Formula  Space group  System  Functional  Remark  Result  expt.
Pd3Fe  Pmmn  (100) surface, 4.4 Å thick film  PBE  -  average nearest-neighbor distance 2.590 Å; slab thickness between the outermost nuclei 2.318 Å; shortest nearest-neighbor distance 2.587 Å  -
Co2ZrSi2  I4/mmm  (100) surface, 3.7 Å thick film  PBEsol  -  surface energy per unit area 2.7 J/m2  -
Ga2AlPAs2  I-4m2  -  LDA  -  calculated largest eigenvalue gap in the neighborhood of the Fermi level 1.302 eV; calculated E_gap (HOMO-LUMO) 1.302 eV  -
quartz (SiO2)  P3221  (0001) surface, 5.5 Å thick film  non-SCC DFTB (tight binding)  -  surface energy per unit area 1.6 J/m2  SiO2 (quartz, P3121): mean surface energy = 0.78 J/m² (powder)
CrFeB4  P-6m2  neutral Cr-on-Fe antisite, 24-atom supercell  PBEsol  -  average outward relaxation of the first-neighbor shell around the defect 0.008 Å; displacement d_max of the most displaced host atom 0.018 Å  -
MgNiTi2O6  R3  -  PBEsol  -  max. atomic spin moment ms 1.488 Bohr magnetons  -
orthorhombic PtSi  -  -  PBE  -  V/N 15 A^3/atom  volume = 14.95 Å³/atom (diffraction)
Ba6SiGeO10  I-42m  -  SevenNet-0 (machine-learned potential)  -  V/N 18 A^3/atom  -
VNbAs2Br2  Cm  two-dimensional structure, number of layers: 1  PBE  doubtful  electron work function 4.1 eV  -
CuO  P42/mmc  (101) surface, 7.7 Å thick film  PBE+D3(BJ)  doubtful: it includes the strain energy of another functional's geometry  surface energy per unit area 1.0 J/m2  -
TiMoAl6  C2/m  (010) surface, 7.6 Å film  LDA  -  DOS near EF (about ±0.2 eV) 0.663 states/eV per atom  -
Ti3C2Si  P63/mmc  -  PBEsol  -  unit cell dimension a 3.042 Å; lattice constant c 17.58 Å  a = 3.068, c = 17.67 Å (Ti3SiC2 type)
Ti2CN  P-1  neutral C vacancy, 32-atom supercell  PBEsol  -  average outward relaxation of the first-neighbor shell around the defect 0.100 Å; displacement d_max of the most displaced host atom 0.118 Å  -
Au2In3Sn  R3m  (11-20) surface, 7.0 Å thick film  PBEsol  -  DOS near EF (about ±0.2 eV) 0.474 states/eV per atom  -
InGaAlAs3  P3m1  (11-20) surface, 4.1 Å thick film  HSEsol  -  calculated energy gap 2.3 eV  -
Mn2Co2N  Cmmm  neutral Mn vacancy, 25-atom supercell  PBEsol  -  displacement d_max of the most displaced host atom 0.082 Å  -
L10 TiGa  P4/mmm  (101) surface, 9.1 Å film  PBEsol  -  average nearest-neighbor distance 2.733 Å; slab thickness between the outermost nuclei 7.051 Å; shortest nearest-neighbor distance 2.720 Å  -
Ge  Cmcm  -  HSE06@PBE  doubtful: the step to a band edge, which was taken from another method's bands, may not hold here  calculated smallest direct gap 0.736 eV  -
zincblende SiC  -  (110) surface, H-terminated 6.2 Å slab  HSE06@PBE  -  calculated energy gap 3.4 eV  bulk SiC (3C, F-43m): band gap = 2.2 eV (bulk)
HfZrCN  P3m1  -  PBE  -  bulk modulus B 235 GPa  -
Mg2SnSiN4  I-4  (100) surface, 4.7 Å film  PBEsol  -  calculated energy gap 0.9 eV  -
hP12-WB2  P63/mmc  neutral W vacancy, 48-atom supercell, B-rich conditions  LDA  doubtful: it includes the strain energy of another functional's geometry  E_form 1.6 eV  -
BiSbSe2Te  -  I substituting for Te in a sheet, 1 in 7  LDA  doubtful  electron work function 4.9 eV  -
BeO  P42/mnm  -  r2SCAN  -  formation energy -3.0 eV atom⁻¹  BeO (P63mc): formation enthalpy = -609.4 kJ/mol (298 K)